Simulation summary

With PBEsol, we obtain for CuGeTe [No. 31] a bulk modulus B_0 of 76 GPa. With r2SCAN, we obtain for InBNP [No. 156] (P = 5 GPa) a computed lowest direct bandgap of 0.181 eV. With rigid-ion Morse (force field), we obtain for alpha-PbO2-type GeO2 ((001) in-plane biaxial strain of +1.5%) a V/N of 9.5 A^3/atom. Measurements on unstrained GeO2 (P42/mnm) find a volume of 9.23 Å³/atom (diffraction). With PBEsol+U, we obtain for Zn6TiO8 [No. 225] an electron effective mass of 0.24 m_0. With r2SCAN, we obtain for RbMoSeO6 [P312] a mass density of 4.157 g/cc, an average nearest-neighbor distance of 1.987 Å, a unit cell dimension a of 5.131 Å, a c of 6.244 Å and an average Se-site bond length (6 nearest neighbors) of 1.862 Å. With r2SCAN, we obtain for Ba2O5I [No. 5] (fixed Sr2O5I cell) a frequency of the lowest Γ-point optical mode (negative values denote imaginary frequencies) of 16.78 cm-1. With HSE06, we obtain for TiPt5 [No. 65] a Θ_D (elastic) of 307.6 K. Calculations on Sr2Cu2Zn [No. 71] with PET-OMAD-S (machine-learned potential) yield a bulk modulus B_0 of 29 GPa. With r2SCAN, we obtain for HfZrCr3Mo [R3m] a V/N of 15.6 A^3/atom. With HSE06, we obtain for Mg2Zn2SSe3 [P3m1] a mass density of 3.896 g/cc, an average nearest-neighbor distance of 2.470 Å, a unit cell dimension a of 4.067 Å, a c of 13.34 Å and an average Zn-site bond length (4 nearest neighbors) of 2.466 Å. Calculations on Mn2C [No. 140] with rSCAN yield a magnetic moment of 1.69 μ_B/atom. Calculations on YNbO4 [No. 13] (P = 7.5 GPa) with r2SCAN+D3(BJ) (remark: without LO-TO splitting) yield an ω_max(Γ) of 827 cm-1. Experimentally, YNbO4 (M fergusonite (monoclinic), C2/c) at ambient pressure has a highest zone-centre phonon of 815 cm⁻¹ (powder, Raman-active modes only, Raman spectroscopy).